{"formula": "ZrF2 (zirconium(II) fluoride)", "case": "freestanding sheet", "xc": "HSE06@PBE", "electron affinity [eV]": 2.08}
{"formula": "alpha-copper indium selenide", "xc": "PET-OMat-S+D3(BJ) (machine-learned potential)", "volume [Å³/atom]": 24.3, "experimental value": "volume = 24.26 Å³/atom (diffraction)"}
{"formula": "titanium molybdenum sulfide (TiMoS4)", "sg": "No. 187", "case": "As_S defect (next to 3 Mo), 1 in 16", "xc": "rev-vdW-DF2", "remark": "doubtful: it includes the strain energy of another functional's geometry", "substitution energy [eV]": 1.98}
{"formula": "HfWO4", "sg": "P21/c", "xc": "LDA", "lattice constant a [Å]": 5.649, "lattice constant b [Å]": 4.802, "lattice constant c [Å]": 5.678, "density [g/cm³]": 10.27, "mean distance to the nearest neighbour [Å]": 1.985, "β of the conventional cell [°]": 116.4}